Calculations on Ag5Pb2O6 (space group P-31m, trigonal) (uniaxial strain ∥ [0001]: -3.6%, transverse dimensions constant) with GGA-PBE yield a N(E) within ~0.4 eV of EF of 0.113 states/eV per atom, a total energy per atom referenced to zero strain of 12.19 meV per atom and a tension-positive uniaxial stress of -6.620 GPa.

Calculations on In3NPAs (space group P3m1, trigonal) with r²SCAN yield a frequency of the lowest Γ-point optical mode (negative values denote imaginary frequencies) of 39.58 cm⁻¹.

Calculations on TiV3O6 (space group R3) with vdW-DF-cx (remark: doubtful: it includes the strain energy of another functional's geometry) yield a ΔHf of -2.68 eV atom⁻¹.

Calculations on Ag3Cu2AuSn2 (space group R3m, rhombohedral) with MACE-MPA-0 (machine-learned potential) yield a volume of 17.9 Å³ per atom.

Measurements on CaZrO3 (Pm-3m) find a volume of 12.99 Å³/atom (diffraction). Calculations on calcium zirconate (CaZrO3) (space group P4mm, tetragonal) with SevenNet-l3i5 (machine-learned potential) yield a volume of 14.9 Å³ per atom.

With SevenNet-0 (machine-learned potential), we obtain for HfW2TiSi4 (space group Pm) (remark: without LO-TO splitting) a highest-frequency Γ mode without LO–TO splitting of 397 cm⁻¹.

With GGA-PBE, we obtain for HfZr2VN4 (space group Pmm2) (+1.2% uniaxial strain along [010]) a N(E) within ~0.2 eV of EF of 0.430 states/eV per atom, a spin polarization P close to the Fermi level of 16.07 %, a highest spin magnetic moment among all atomic sites of 1.445 Bohr magnetons, a total energy per atom referenced to zero strain of 2.390 meV per atom and a tension-positive uniaxial stress of 5.719 GPa.

Calculations on GeTiO3 (space group Amm2, orthorhombic) with GGA-PBEsol (remark: doubtful) yield an electron band mass of 1.59 mₑ.